{"compound": "CaMnF6", "space_group": "R-3", "method": "SevenNet-l3i5 (machine-learned potential)", "average volume per atom [Å3/atom]": 16.7}
{"compound": "NbRu3", "space_group": "P63/mmc", "method": "r²SCAN+SOC", "DOS within ~0.2 eV of EF [states/eV per atom]": 1.290}
{"compound": "wurtzite CdS", "space_group": "P63mc", "system": "+1.5% uniaxial strain along [1-100]", "experiment": "unstrained CdS (P63mc): volume 25.12 Å³/atom (diffraction)", "method": "rSCAN", "average volume per atom [Å3/atom]": 25.5}
{"compound": "ScSb₃SeTe₅", "space_group": "Pm", "method": "r²SCAN+D3(BJ)", "⟨dNN⟩ (Sc site, 6-fold coordination) [Å]": 2.914}